First-principles data

Crystal & Symmetry & System & Functional & Remark & Result & experiment \\
\hline
Cs2CaCd2Se4 & C2/m & - & WC & - & average volume per atom 31.2 Å^3/atom & - \\
trigonal Au3O & P-31m & - & r²SCAN & - & N(E) within ~0.2 eV of E_F 0.234 states/eV per atom & - \\
MnP-type NiSi & Pnma & - & HSE12s & doubtful: it relaxed to a cell whose proportions differ from the given one's by over 8% & average volume per atom 11.7 Å^3/atom & volume = 12.09 Å³/atom (diffraction) \\
tetragonal RuAuSn4 & P4/mmm & - & GAM & - & N(E) within ~0.2 eV of E_F 0.488 states/eV per atom & - \\
orthorhombic CrAu2 & Fmmm & - & r²SCAN & - & N(E) within ~0.4 eV of E_F 0.400 states/eV per atom; largest local magnetic moment (spin contribution) 3.770 Bohr magnetons & - \\
orthorhombic ordered Li0.5Na0.5NbO3 & Pmm2 & - & LDA & doubtful: it includes the strain energy of another functional's geometry & formation energy from the elements -2.85 eV atom⁻¹ & - \\
tetragonal Zn2GeTe4 & I-42m & - & HSE & - & cell length a 6.161 Å; unit-cell edge length c 11.56 Å; theoretical density 5.404 g/cc; mean NN distance 2.619 Å; shortest Zn–X distance (X in the first shell) 2.665 Å; maximum first-shell Zn–neighbour separation r_max 2.665 Å & - \\
tetragonal Al2TeSe4 & I4/m & -1% uniaxial strain along [110] & PET-OMAD-S (machine-learned potential) & - & strain energy 0.302 meV/atom; stress along the uniaxial loading direction (positive for tension) -0.397 GPa & - \\
orthorhombic CaLa2AgAl3Ge2 & Amm2 & - & GGA-PBEsol & - & electrical resistivity at 300 K 88.0 micro-ohm cm & - \\
cubic Pd7Cd & Fm-3m & -1.2% uniaxial strain along [110] & GGA-PBEsol & - & N(E) within ~0.2 eV of E_F 1.438 states/eV per atom; strain energy 1.107 meV/atom; stress along the uniaxial loading direction (positive for tension) -2.080 GPa & - \\
cubic AgSn2 & Fm-3m & -0.8% biaxial strain in the (111) plane & HSEsol & - & strain energy 0.303 meV/atom; mean in-plane normal stress in the tension-positive convention -0.190 GPa & - \\
Zr2Se & P-3m1 & - & HSE & - & average volume per atom 21.7 Å^3/atom & Zr2Se (Pnnm): volume = 19.91 Å³/atom (diffraction) \\